First-principles data

HgAl4Sb4S (R3m) by WC => atomic volume 28.5 Å³ per atom
HfTiNS (P63mc) by rev-vdW-DF2 => atomic volume 13.2 Å³ per atom
Ba6Sn2PbGe3 (C2) by HSE => atomic volume 36.9 Å³ per atom
Li2RbPSe3S (#8) by PET-OMat-S (machine-learned potential) => atomic volume 25.8 Å³ per atom
TaMoNiPt (#47) by PET-OMat-S (machine-learned potential) => atomic volume 14.9 Å³ per atom
LaScGeO5 (#15) by MACE-MPA-0 (machine-learned potential) => atomic volume 13.8 Å³ per atom
LiVS3 (#8) by PET-MAD-S 1.6 (machine-learned potential) => atomic volume 22.8 Å³ per atom
Al2BAs3 (#156), (0001) plane strained biaxially by +1% by PBEsol+D3 => atomic volume 19.9 Å³ per atom
Cs2HgPo2 (#12), +1% axial strain in the [001] direction by PET-MAD-S 1.6 (machine-learned potential) => atomic volume 52.2 Å³ per atom
Ba3CaSbTe2Cl (#71) by GGA-PBEsol => atomic volume 37.9 Å³ per atom
AlGeTe2 (#166) by r²SCAN => atomic volume 25.6 Å³ per atom
PdGa2 (#225) by r²SCAN+SOC => atomic volume 17.3 Å³ per atom
RbSnInBr4Cl2 (C2) by GGA-PBEsol => atomic volume 36.5 Å³ per atom
Sr3AsBr3 (Pm-3m) by optB88-vdW => atomic volume 34.3 Å³ per atom
InGaAl2N4 (P-42m) by PET-OMat-S+D3(BJ) (machine-learned potential) => atomic volume 11.9 Å³ per atom
Ge2ZnS2Te (#156) by r²SCAN (remark: doubtful: it relaxed to a cell whose proportions differ from the given one's by over 8%) => atomic volume 25.9 Å³ per atom
Ga2SbSe4 (#87) by PET-OMAD-S (machine-learned potential) => atomic volume 25.1 Å³ per atom
AgF (#194) by GGA-PBEsol => atomic volume 13.6 Å³ per atom; vs measured: AgF (Fm-3m): volume 14.89 Å³/atom (diffraction)
α-Sn, (110) plane strained biaxially by +0.5% by GFN1-xTB (tight binding) => atomic volume 34.6 Å³ per atom; vs measured: unstrained Sn (Fd-3m): volume 34.19 Å³/atom (diffraction)
AlTlBi2 (#122) by r²SCAN+SOC => atomic volume 36.8 Å³ per atom
NbNiCu2 (#99) by LDA => atomic volume 12.3 Å³ per atom
In3AlSb4 (#160) by LDA => atomic volume 32.3 Å³ per atom
TaP (#109), -2.4% axial strain in the [110] direction by SG4 => atomic volume 15.2 Å³ per atom
Ta2CrFe (#225), (001) plane strained biaxially by +1% by r²SCAN => atomic volume 14.4 Å³ per atom
BaPtBiO6 (#149) by GGA-PBEsol => atomic volume 16.2 Å³ per atom
TaTe4 (P4/mcc), +1.6% uniaxial strain along [001] by HSE => atomic volume 29.9 Å³ per atom; vs measured: unstrained TaTe4 (P4cc): volume 28.89 Å³/atom (diffraction)
GaAl2Te3 (#12) by r²SCAN+D3(BJ) => atomic volume 31.2 Å³ per atom
VRu3 (#194) by LDA => atomic volume 13.0 Å³ per atom
Sc2InN3 (#164), +1% axial strain in the [0001] direction by LDA => atomic volume 11.3 Å³ per atom
Zr2PdCu3In2 (P-4m2) by MACE-MPA-0 (machine-learned potential) => atomic volume 17.1 Å³ per atom
SnTi2S2Se4 (#5) by r²SCAN+rVV10 => atomic volume 22.9 Å³ per atom
Mo3Cu2Al (P4/mmm) by PET-OMat-S (machine-learned potential) => atomic volume 14.3 Å³ per atom